Calculated properties

- MgTl₂SiTe₄ (I4̄2m, #121): AM05 heat of formation -0.38 eV per atom
- Co<sub>4</sub>Fe<sub>3</sub>Ni<sub>4</sub>Pd<sub>4</sub>Pt<sub>5</sub> (I4mm): optPBE-vdW (remark: doubtful: it includes the strain energy of another functional's geometry) heat of formation -0.04 eV per atom
- Ba4CaF10 (I4/m): PBEsol heat of formation -3.89 eV per atom
- Sc<sub>2</sub>Se<sub>3</sub> (R-3m): vdW-DF (remark: doubtful: it includes the strain energy of another functional's geometry) heat of formation -1.77 eV per atom
- V3PtRh4 (Amm2): PBEsol heat of formation -0.41 eV per atom
- DyNi₂P₂ (I4/mmm, #139): OFR2 heat of formation -1.04 eV per atom
- NiAs-type BaO (P63/mmc): BLYP (remark: doubtful: it includes the strain energy of another functional's geometry) heat of formation -2.77 eV per atom [lab value: BaO (Fm-3m): formation enthalpy -558 kJ/mol (298 K)]
- FeO<sub>6</sub>Pb<sub>2</sub>Ta (I4/m): rMS-RPBEl (remark: not the ground state; doubtful: it includes the strain energy of another functional's geometry) heat of formation -1.57 eV per atom
- CoMnS<sub>3</sub> (P2<sub>1</sub>/m): HSE06 (remark: doubtful: it includes the strain energy of another functional's geometry) heat of formation -0.47 eV per atom
- CoNi<sub>4</sub>Pt<sub>5</sub> (P4/mmm): r2SCAN (remark: doubtful: it includes the strain energy of another functional's geometry) heat of formation -0.13 eV per atom
- Cs2PdTe2 (Immm): LDA (remark: doubtful: it includes the strain energy of another functional's geometry) heat of formation -0.88 eV per atom
- CuH<sub>6</sub>IrK<sub>2</sub> (P-3m1): PBEsol heat of formation -0.32 eV per atom
- MnNi<sub>6</sub>Sc<sub>4</sub>Ti (P-3m1): SCAN+rVV10 heat of formation -0.48 eV per atom
- As<sub>2</sub>CrSc (R-3m): SevenNet-l3i5 (machine-learned potential) heat of formation -0.70 eV per atom
- La4YGa5 (P4/mmm): SOGGA (remark: doubtful: it includes the strain energy of another functional's geometry) heat of formation -0.57 eV per atom
- HfZrTi2Se8 (C2/m): rev-vdW-DF2 (remark: doubtful: it includes the strain energy of another functional's geometry) heat of formation -1.26 eV per atom
- Pb<sub>4</sub>SeSnTe<sub>4</sub> (R-3m): SOGGA (remark: doubtful: it includes the strain energy of another functional's geometry) heat of formation -0.35 eV per atom
- Ag<sub>5</sub>Ir<sub>8</sub>Rh (Amm2): r2SCAN heat of formation 0.25 eV per atom
- Se<sub>2</sub>Si (P2<sub>1</sub>/c): HSE06 (remark: doubtful: it includes the strain energy of another functional's geometry) heat of formation -0.52 eV per atom [lab value: Se2Si (Ibam): formation enthalpy -180 kJ/mol, or -0.61 eV/atom (298 K, thermochemical tables)]
- PdZn<sub>5</sub> (Cmmm): AM05 (remark: doubtful: it includes the strain energy of another functional's geometry) heat of formation -0.24 eV per atom
- Mg2Zn6SeSTe6 (Cm): HSE06 heat of formation -0.81 eV per atom
- Ba<sub>3</sub>Mg<sub>2</sub>Sr<sub>3</sub> (Immm): PBEsol heat of formation -0.02 eV per atom
- C<sub>3</sub>Nb<sub>2</sub>Ti<sub>2</sub> (C2/m): PBEsol heat of formation -0.79 eV per atom
- La<sub>3</sub>STe<sub>2</sub> (P-3m1): r²SCAN+SOC (remark: doubtful: it includes the strain energy of another functional's geometry) heat of formation -2.02 eV per atom